Simulation summary

compound; symmetry; system; method; remark; largest spin moment on one atom [μB]; observed
MnAuO3(100) surface; P2_1/m, #11; slab thickness = 13.3 Å; PBEsol; not the ground state; 3.162; -
NiVO4(110) surface; C2/c, #15; slab thickness = 4.5 Å; BLYP; -; 0.664; -
CrCdO6I(11-20) surface; P312, #149; slab thickness = 10.2 Å; HSE06; "not the ground state; doubtful: two programs disagree under PBEsol"; 2.514; -
γ-Ni2SiO4; -; -; HSE06; -; 1.713; Ni2SiO4 (Pnma): ordered moment = 2.03 μB (for Ni, 2 K, neutron powder diffraction)
Mg2TiIn3S8; R-3m, #166; -; r2SCAN; -; 0.851; -
LaVO3; -; (100)-oriented film, thickness t ≈ 8 Å; HSE06; not the ground state; 1.605; -
Ti2Cl3I3; Amm2; -; SOGGA; -; 0.000; -
MgVN2; R-3m; (11-20) surface, 4.3 Å film; HSE06; -; 0.873; -
Te6Se17IO6; P1; -; r2SCAN; -; 0.269; -
Lu2SiO5; P21/c; Hf substituting for Lu (site 2 of 2), 1 in 8; LMBJ; doubtful: differences from other cells or methods may come from unequal k-meshes, smearings or other settings; 0.647; -
V4AlSe8; F-43m, #216; neutral Al_i, 26-atom host supercell; r2SCAN; doubtful; 2.284; -
BaSr2Mn2Si4O14; C2, #5; -; mBEEF; -; 3.743; -